Computed values

With PBEsol, we obtain for PtCo6Ge4 [P3m1] ((0001)-plane biaxial strain: +3%) a net moment of 0.34 μB per atom.

With PBEsol, we obtain for Ge3Si2C [P3m1] (+1% biaxial strain in the (10-10) plane) a density of states within about 0.4 eV of the Fermi level of 0.163 states/eV per atom, an energy relative to the unstrained cell of 2.152 meV/atom and a mean in-plane stress, positive in tension of 1.942 GPa.

With LDA, we obtain for CuSc5Se6S2 [R3m] ((0001)-plane biaxial strain: -1%) a calculated smallest direct gap of 0.916 eV.

With r2SCAN, we obtain for Ge5Se3Te2 [C2/m] (at 1.5 GPa) a volume of 23.3 Å³ per atom.

With PET-MAD-S 1.6 (machine-learned potential), we obtain for Lu4Cu4Se7S [Imm2] (remark: without LO-TO splitting) a top optical phonon of 311 cm⁻¹.

With r2SCAN+D3(BJ), we obtain for BiSbSe2Te [R-3m] a mean electron mass of 0.13 electron masses.

With rev-vdW-DF2, we obtain for AlBNP [C2/m] (at 15 gigapascals) a volume of 11.5 Å³ per atom.

Calculations on AgPd5 [C2/m] ((001)-plane biaxial strain: -2%) with r2SCAN yield a volume of 14.9 Å³ per atom.

With r2SCAN, we obtain for cotunnite (PbCl2) (sheared by +1.5% between the [010] and [100] axes) a lowest optical phonon at the zone centre (negative if imaginary) of 24.54 cm⁻¹, a mean electronic relative permittivity of 4.556 and a long-wavelength refractive index (mean over directions) of 2.134. Experiment gives unstrained PbCl2 (Pnma) an electronic permittivity of 4.5 (square of refractive index). Experiment gives unstrained PbCl2 (cotunnite, Pnma) a refractive index of 2.199 (at 589 nm).

With LDA, we obtain for PbBa3S4 [P4/mmm] a mean electron mass of 0.24 electron masses.

With PBEsol, we obtain for PbGeTeO6 [P312] a mean electron mass of 0.41 electron masses.

Calculations on LaPt3 [Pm-3m] with r2SCAN yield a volume of 18.7 Å³ per atom. As measured, LaPt3 (Pm-3m) has a volume of 16.91 Å³/atom (diffraction).

With WC, we obtain for monoclinic NbTe2 [C2/m] ((010)-plane biaxial strain: +4.5%) a density of states within about 0.2 eV of the Fermi level of 0.472 states/eV per atom.

Calculations on Na2LiAu3C6 [R32] with DSH yield a calculated smallest direct gap of 3.960 eV and a median energy of the optical transitions of 7.324 eV.

With LAK, we obtain for Cu4Se3 [I41/amd] (remark: doubtful: the average over energy may be far from the value at the Fermi level itself, and can even change the other way) a density of states within about 0.4 eV of the Fermi level of 0.394 states/eV per atom.

Calculations on GaAlZn2Au4La2 [C222] (sheared by +1.8% between the [100] and [010] axes) with HSEsol yield a calculated band gap of 0.00 eV.

Calculations on C14H4S12 [P-1] with MS0 (remark: doubtful: it includes the strain energy of another functional's geometry) yield an energy of formation of 0.27 eV per atom.

Calculations on AgCuPd2La2Ca2 [Cm] with r2SCAN yield a density of states within about 0.2 eV of the Fermi level of 0.668 states/eV per atom.

Calculations on Ga2CdPtBa [I-4m2] (uniaxially strained by -2.25% along [110], zero transverse strain) with MACE-MPA-0 (machine-learned potential) yield an energy relative to the unstrained cell of 3.220 meV/atom and a uniaxial stress, positive in tension of -2.019 GPa.

With HSE06, we obtain for PdBaS2 [Cmcm] ((001)-plane biaxial strain: -1%) a calculated smallest direct gap of 1.583 eV, an energy relative to the unstrained cell of 1.260 meV/atom and a mean in-plane stress, positive in tension of -1.142 GPa.

Calculations on AlIn5N4As2 [P3m1] with PET-OMAD-S (machine-learned potential) yield a bulk modulus of 92 GPa.

With SevenNet-0+D3(BJ) (machine-learned potential), we obtain for cytosine monohydrate (C4H7N3O2) [P21/c] a volume of 8.9 Å³ per atom. In experiments on C4H7N3O2 (P21/c), the volume is 8.87 Å³/atom (293 K, diffraction).

With PET-OMAD-S (machine-learned potential), we obtain for Pd3Te8 [R-3] a volume of 24.7 Å³ per atom.

Calculations on PbZrBaO5 [C2/c] ((100)-plane biaxial strain: -0.5%) with r2SCAN yield a hole mass (harmonic mean over directions) of 0.744 m_e, an energy relative to the unstrained cell of 0.690 meV/atom and a mean in-plane stress, positive in tension of -1.019 GPa.